Calculated properties

compound  space group  system  functional  remark  result  measured
L12 NbCo3  Pm-3m  -  DFT (r2SCAN)  -  density of states within about 0.4 eV of the Fermi energy 0.859 states/eV per atom  -
Ga2PSb  R3m, no. 160  -  DFT (PBE)  -  density of states within about 0.4 eV of the Fermi energy 0.068 states/eV per atom  -
TaNb5C3N3  P-62m  2 + 2 superlattice  DFT (PBEsol)  -  density of states within about 0.4 eV of the Fermi energy 0.380 states/eV per atom  -
CoNiSi2Ge2  P4/mmm, no. 123  2 + 2 superlattice  DFT (PBEsol)  -  density of states within about 0.4 eV of the Fermi energy 0.274 states/eV per atom  -
Co3SiGe  P-6m2, no. 187  1 + 1 superlattice  DFT (PBE)  -  density of states within about 0.4 eV of the Fermi energy 0.963 states/eV per atom; spin polarization near the Fermi level -33.88 %; largest atomic spin magnetic moment 0.793 μB  -
HfZrCN  P3m1, no. 156  1 + 1 superlattice  WC  -  density of states within about 0.4 eV of the Fermi energy 0.324 states/eV per atom  -
AlFeCo2  P4/mmm, no. 123  -  DFT (PBEsol)  -  density of states within about 0.4 eV of the Fermi energy 0.544 states/eV per atom; spin polarization near the Fermi level -7.77 %; largest atomic spin magnetic moment 2.678 μB  CoFe0.5Al0.5 (Pm-3m): ordered moment 2.68 μB (film, 10 nm, for Fe, 300 K, XMCD sum rules)
CoNi3Al8  C2/m, no. 12  -  DFT (r2SCAN)  -  density of states within about 0.4 eV of the Fermi energy 0.462 states/eV per atom  -
Au2CuPdIn3Sn  Pmm2, no. 25  3 + 3 superlattice  DFT (PBEsol)  -  density of states within about 0.4 eV of the Fermi energy 0.364 states/eV per atom  -
IrPt  P-3m1, no. 164  2 + 2 superlattice  SCAN  -  density of states within about 0.4 eV of the Fermi energy 1.256 states/eV per atom  -
HfZrTi2N2  Pm  1 + 1 superlattice  vdW-DF-cx  -  density of states within about 0.4 eV of the Fermi energy 0.512 states/eV per atom  -
TiMoSe2S2  P3m1, no. 156  4 + 4 superlattice  GFN1-xTB (tight binding)  doubtful: it relaxed to a cell whose proportions differ from the given one's by over 8%  density of states within about 0.4 eV of the Fermi energy 0.492 states/eV per atom  -
Pt2SeSTe2  P3m1, no. 156  2 + 2 superlattice  DFT (PBE)  -  density of states within about 0.4 eV of the Fermi energy 0.287 states/eV per atom  -
PdAuSn4Bi4  P2221, no. 17  2 + 2 superlattice  SCAN  -  density of states within about 0.4 eV of the Fermi energy 0.449 states/eV per atom  -
Ni3N  P6322  -  DFT (PBE)  -  density of states within about 0.4 eV of the Fermi energy 0.611 states/eV per atom  -
A15 Ta3Sb  -  -  DFT (PBE)  -  density of states within about 0.4 eV of the Fermi energy 0.475 states/eV per atom  -
Ti2PdZn  P4/mmm, no. 123  -  DFT (PBE)  -  density of states within about 0.4 eV of the Fermi energy 1.096 states/eV per atom  -
Ta3Nb3Sb2  R32, no. 155  1 + 1 superlattice  DFT (r2SCAN)  -  density of states within about 0.4 eV of the Fermi energy 0.474 states/eV per atom  -
Zr2Sn2S4SeTe3  Cm  1 + 1 superlattice  DFT (r2SCAN)  -  density of states within about 0.4 eV of the Fermi energy 0.196 states/eV per atom  -
Zr2MoWN4  P-6m2, no. 187  1 + 1 superlattice  WC  -  density of states within about 0.4 eV of the Fermi energy 0.427 states/eV per atom  -
Bi2O2Te  I4/mmm  -  SCAN  -  density of states within about 0.4 eV of the Fermi energy 0.053 states/eV per atom  -
In2AlGaN2As2  Pmm2  2 + 2 superlattice  DFT (PBE)  -  density of states within about 0.4 eV of the Fermi energy 0.242 states/eV per atom  -
YNiCo  Imma, no. 74  -  DFT (r2SCAN)  -  density of states within about 0.4 eV of the Fermi energy 0.748 states/eV per atom; spin polarization near the Fermi level -46.76 %; largest atomic spin magnetic moment 1.345 μB  -
Pt3PdSi2Ge2  P1, no. 1  2 + 2 superlattice  DFT (PBE)  -  density of states within about 0.4 eV of the Fermi energy 0.282 states/eV per atom  -
GaNiZn2Sb2  P-4m2, no. 115  1 + 1 superlattice  DFT-LDA  -  density of states within about 0.4 eV of the Fermi energy 0.401 states/eV per atom  -
YTaSiGe  Pc, no. 7  2 + 2 superlattice  r2SCAN+rVV10  -  density of states within about 0.4 eV of the Fermi energy 0.322 states/eV per atom  -
Ga3PAsSb  P3m1  -  DFT (PBE)  -  density of states within about 0.4 eV of the Fermi energy 0.043 states/eV per atom  -
TaNbSeSTe2  P3m1  2 + 2 superlattice  rev-vdW-DF2  doubtful: the average over energy may be far from the value at the Fermi level itself, and can even change the other way  density of states within about 0.4 eV of the Fermi energy 0.761 states/eV per atom  -
Hf3Zr3C2N2  Pm, no. 6  2 + 2 superlattice  DFT (r2SCAN)  -  density of states within about 0.4 eV of the Fermi energy 0.463 states/eV per atom  -
211 MAX phase Ti2AlC  -  -  DFT (PBE)  -  density of states within about 0.4 eV of the Fermi energy 0.391 states/eV per atom  -
fcc titanium  -  -  vdW-DF-cx  -  density of states within about 0.4 eV of the Fermi energy 1.602 states/eV per atom; unscreened plasma energy averaged over polarisation directions 6.086 eV; orientation-averaged ρλ product 5.245 10⁻¹⁶ Ω m²  Ti (P63/mmc): plasma energy 2.52 eV (Drude fit by eye to infrared optical constants)
TaTiB4  P6/mmm, no. 191  1 + 1 superlattice  PW91  -  density of states within about 0.4 eV of the Fermi energy 0.230 states/eV per atom  -